Fe2BaC2 in I4/mmm (-1.5% biaxial strain in the (001) plane) was studied in DFT-r2SCAN, where its D(E) averaged from about 0.2 eV below to about 0.2 eV above E_F equals 0.753 states/eV per atom, its strain energy equals 6.988 meV/atom and its mean biaxial stress (tension positive) equals -5.171 GPa.
Within DFT-PBEsol, PbHfO3 in P21/m is found to have an atomic volume of 14.7 Å^3/atom. Measurements on PbHfO3 (Pbam) find a volume of 14.10 Å³/atom (100 K, diffraction).
Within r²SCAN+rVV10, Ni2Te in Cmcm is found to have a ρ_calc of 7.855 g/cc, an average nearest-neighbour interatomic distance of 2.459 Å, a lattice parameter a of 3.600 Å, a unit-cell parameter b of 15.81 Å, a unit cell dimension c of 3.639 Å and an avg. NN distance at the Te site (4 neighbors) of 2.469 Å.
Lu2YF3Br6 in C2/m (-1% uniaxial strain along [001]) was studied in r²SCAN+D3(BJ), where its atomic volume equals 27.7 Å^3/atom.
Within HISS, MoRu4Nb in P-6m2 (on the lattice of NbW4Mo) is found to have a calculated band gap of 0.00 eV.
Within DFT-PBEsol, In3P2As in Pmm2 (remark: without LO-TO splitting) is found to have a highest-frequency Γ mode without LO–TO splitting of 327 cm-1.
Within DFT (LDA), In3CuAgLa in P-6m2 (remark: doubtful: it includes the strain energy of another functional's geometry) is found to have an E_form of -0.27 eV/atom.
Within SevenNet-0 (machine-learned potential), Sn2AlAg3Sr6 in C2 (+1% uniaxial strain along [001]) is found to have a strain energy of 0.330 meV/atom and a uniaxial stress σ (positive in tension) of 0.307 GPa.
Within DFT-PBEsol, Pt2NaSe3 in R-3m is found to have an E_form of -0.55 eV/atom.
SrSbO3 in R-3 was studied in SevenNet-l3i5 (machine-learned potential) (remark: doubtful: the cell is unstable against strain in DFT), where its Voigt–Reuss–Hill shear modulus equals 41.55 GPa, its Hill Young's modulus E_H equals 111.7 GPa, its C11 equals 199.7 GPa, its C12 equals 103.3 GPa, its C13 equals 76.74 GPa and its C33 equals 170.7 GPa.
NaRb2TlCl6 in R-3 was studied in HSE06+BSE, where its binding energy E_bind of the lowest momentum-direct exciton equals 1.322 eV and its photon energy of the first optically allowed exciton resonance equals 2.330 eV.
ordered CoGeS0.5Te1.5 in R3m (on the lattice of Sn2Ge2STe3) was studied in DFT-r2SCAN, where its average nearest-neighbour interatomic distance equals 2.650 Å and its mean distance between the Co site and its first-shell neighbors equals 2.640 Å.
ordered Ge0.5Si0.5C in R3m (+1% uniaxial strain along [0001]) was studied in DFT-PBEsol, where its strain energy equals 1.577 meV/atom and its uniaxial stress σ (positive in tension) equals 4.426 GPa.
PbCu2GeCl6 in R-3 was studied in DFT-r2SCAN, where its calculated minimum direct band gap equals 2.126 eV.
ζ′-SnAu5 was studied in HSE12, where its calculated band gap equals 0.00 eV. In the lab, it shows a band gap of 0 eV (a metal, no gap).
TlScLi2S2Se2 in P1 (-1.5% uniaxial strain along [010]) was studied in DFT-HSE06, where its lattice parameter a equals 5.910 Å, its unit-cell parameter b equals 5.793 Å, its unit cell dimension c equals 7.137 Å, its ρ_calc equals 4.043 g/cc, its average nearest-neighbour interatomic distance equals 2.489 Å and its shortest center-to-vertex distance in the Tl coordination polyhedron equals 2.554 Å.